1. magnetite (iron(II,III) oxide) [Fd3̄m]: revPBE+D3 (remark: D3 may have made this false) lattice constant a 8.358 Å; vs experimental value: a = 8.396 Å (inverse spinel)
2. pyrite-type PtSb2 [Pa-3]: rev-vdW-DF2 lattice constant a 6.527 Å; vs experimental value: a = 6.43 Å (300 K)